Computed values

1. ZrO2 (Pca21), -1% biaxial strain in the (010) plane: DFT-r2SCAN lattice constant a 5.234 Å, lattice parameter b 5.108 Å, lattice constant c 5.046 Å, mass per unit volume 6.066 g/cm3, mean nearest-neighbour (NN) spacing 2.069 Å, shortest bond length from O to its first coordination sphere 2.041 Å; vs experiment: ZrO2 (Pca21): a = 5.26, b = 5.068, c = 5.077 Å (diffraction, on the paper's own axes); unstrained ZrO2 (phase not stated): density = 6.1 g/cm³ (ceramic, hot isostatically pressed)
2. ScVO4 (P2/c), at 3 GPa: DFT-r2SCAN lattice constant a 4.734 Å, lattice parameter b 5.182 Å, lattice constant c 4.936 Å, mass per unit volume 4.421 g/cm3, mean nearest-neighbour (NN) spacing 1.820 Å; vs experiment: ScVO4 (I41/amd) at ambient pressure: density = 3600 kg/m³, or 3.6 g/cm³
3. ordered LaAgZn0.5Hg0.5Ga2 (C222, orthorhombic): DFT-PBEsol lattice constant a 6.217 Å, lattice parameter b 10.64 Å, lattice constant c 6.162 Å, mass per unit volume 8.463 g/cm3, mean nearest-neighbour (NN) spacing 2.681 Å
4. AlTe (R3m, rhombohedral): r2SCAN+D3(BJ) lattice constant a 4.078 Å, lattice constant c 26.04 Å, mass per unit volume 4.108 g/cm3, mean nearest-neighbour (NN) spacing 2.613 Å, d_min(Al–any atom) 2.555 Å
5. SrMg2P2O8 (R-3, rhombohedral): DFT-r2SCAN lattice constant a 4.823 Å, lattice constant c 21.78 Å, mass per unit volume 3.704 g/cm3, mean nearest-neighbour (NN) spacing 1.714 Å
6. Tl3In2I5 (C2/m): DFT-HSE06 lattice constant a 16.60 Å, lattice parameter b 5.006 Å, lattice constant c 12.26 Å, mass per unit volume 5.532 g/cm3, mean nearest-neighbour (NN) spacing 3.531 Å, conventional unit cell angle β 119.5 deg
7. CoMoN2 (P6_3mc, hexagonal): DFT-r2SCAN lattice constant a 2.888 Å, lattice constant c 11.39 Å, mass per unit volume 7.383 g/cm3, mean nearest-neighbour (NN) spacing 1.976 Å
8. GaAl4N2P3 (I-4m2, tetragonal): DFT-r2SCAN lattice constant a 3.579 Å, lattice constant c 24.60 Å, mass per unit volume 3.147 g/cm3, mean nearest-neighbour (NN) spacing 2.122 Å
9. ScCdNi4 (F-43m, cubic): DFT-r2SCAN lattice constant a 6.812 Å, mass per unit volume 8.241 g/cm3, mean nearest-neighbour (NN) spacing 2.541 Å
10. SrHfO3 (R-3, rhombohedral): DFT-HSE06 lattice constant a 5.647 Å, lattice constant c 16.10 Å, mass per unit volume 7.039 g/cm3, mean nearest-neighbour (NN) spacing 2.134 Å, mean nearest-neighbour (NN) distance of strontium for a coordination number of 6 2.534 Å; vs experiment: SrHfO3 (perovskite): density = 7.74 g/cm³ (from unit-cell volume)
11. Nb2W (C2/m): DFT-PBEsol lattice constant a 4.542 Å, lattice parameter b 4.550 Å, lattice constant c 5.372 Å, mass per unit volume 12.19 g/cm3, mean nearest-neighbour (NN) spacing 2.766 Å, mean nearest-neighbour (NN) distance of tungsten for a coordination number of 8 2.772 Å
12. Ta2NbN3 (P-62c, hexagonal): DFT-r2SCAN lattice constant a 5.209 Å, lattice constant c 5.824 Å, mass per unit volume 12.06 g/cm3, mean nearest-neighbour (NN) spacing 2.079 Å